Calculated properties

Crystal; Space group; Case; Method; Remark; Result; measured
cubic strontium chloride (111) surface; -; t_film = 16.0 Å; DFT-PBEsol; -; electron affinity χ 1.98 eV; -
AuPd; R-3m, no. 166; neutral antisite palladium on the gold sublattice, supercell size: 32 atoms, chemical potential limit: Pd-rich; DFT-r2SCAN; doubtful; ΔE_f 0.03 eV; -
Ga5InN6; P31m, no. 157; -; DFT-PBEsol; -; atomic volume 12.0 Å³/atom; -
SnTiS3Se; P3m1, no. 156; neutral antisite selenium on the tin sublattice, vs. pure elements, 24 atoms/cell; DFT (LDA); doubtful: it includes the strain energy of another functional's geometry; ΔE_f 1.90 eV; -
NaLi3C2O6; C2/m; -; DFT-r2SCAN; -; electron band mass 0.79 mₑ; -
AlGa2P3; P3m1, no. 156; neutral aluminum vacancy defect (site 1 of 2), simulation box of 36 atoms; DFT-PBE; doubtful; "net μ_spin per cell 0.120 Bohr magnetons; highest spin magnetic moment among all atomic sites 0.017 Bohr magnetons"; -
rubidium calcium chloride; Pm-3m, no. 221; -; HSE06@PBE; -; computed bandgap 6.53 eV; -
Ti4CN3; Pmmm, no. 47; neutral antisite carbon on the nitrogen sublattice (site 1 of 2), vs. pure elements, 32 atoms/cell; DFT-PBE; doubtful: it includes the strain energy of another functional's geometry; ΔE_f 1.79 eV; -
Nb2CuKO6; R32, no. 155; -; DFT-PBE; -; "a 5.455 Å; unit-cell edge length c 14.14 Å"; -
ordered YAl1.5In1.5N4; R-3m, no. 166; -; TPSS; -; electron band mass 0.44 mₑ; -
ordered In0.5Ga0.5Te (11-20) surface; R-3m, no. 166; t_film = 6.3 Å; RPBE; -; E_vac − E_F 4.16 eV; -
AgAu (10-10) surface; R-3m, no. 166; t_film = 6.8 Å; DFT-PBE; -; E_vac − E_F 4.78 eV; -
Te2GeO6; P21/c, no. 14; substitutional chlorine impurity at the oxygen site (site 2 of 3), substitution level 1/24; DFT-r2SCAN; -; "net μ_spin per cell 1 Bohr magnetons; highest spin magnetic moment among all atomic sites 0.128 Bohr magnetons"; -
GeSb2SeTe3; R3m, no. 160; substitutional arsenic impurity at the tellurium site (next to 3 Sb), substitution level 1/12; rev-vdW-DF2; -; "a 4.179 Å; unit-cell edge length c 40.60 Å; mean distance between the dopant and its 3 nearest neighbours 2.771 Å; volumetric strain based on volume per atom -2.154 %"; -
WSSe; R3m; sheet, 3 layers; HSE06@PBE; -; computed bandgap 0.98 eV; WSSe (R3m): optical gap 1.77 eV (film, 1 layer, 295 K, micro-photoluminescence peak)
ZrSnS4; Imma; -; r2SCANh; -; "computed maximum bandgap in the neighbourhood of the Fermi energy 1.270 eV; computed energy gap between occupied and unoccupied states 1.270 eV"; -
BaPd2SbBi (010) surface; Pmm2, no. 25; t_film = 17.1 Å; DFT-PBEsol; -; density of states within about 0.2 eV of the Fermi energy 0.561 states/eV per atom; -
rammelsbergite (nickel diarsenide); -; (001)-oriented surface, t_film = 7.1 Å; PET-OMat-S (machine-learned potential); -; surface energy σ 0.96 J/m²; -
InAu3 (001) surface; Pmmn, no. 59; t_film = 10.3 Å; DFT-PBEsol; -; E_vac − E_F 4.67 eV; -
Au2MnBa (110) surface; P4/mmm, no. 123; t_film = 9.7 Å; RPBE; -; E_vac − E_F 2.42 eV; -
ordered Ga0.5Al0.5Sb; Cm, no. 8; -; DFT-PBEsol; doubtful; average Fermi velocity 9.482 10⁵ m/s; -
CoPtNi2Si4; P21/m; -; optB86b-vdW; doubtful: it includes the strain energy of another functional's geometry; E_f -0.55 eV atom⁻¹; -
Ti5HfN6 (100) surface; C2/m, no. 12; t_film = 9.0 Å; DFT-r2SCAN; doubtful: it includes the strain energy of another functional's geometry; surface energy σ 2.90 J/m²; -
Sr3NbO4; Pm-3m; -; DFT-PBEsol; -; "a 4.906 Å; D_calc 5.903 g/cm^3; average distance from each atom to its closest neighbor 2.453 Å; mean Sr–neighbor distance (6 nearest neighbors) 2.453 Å"; -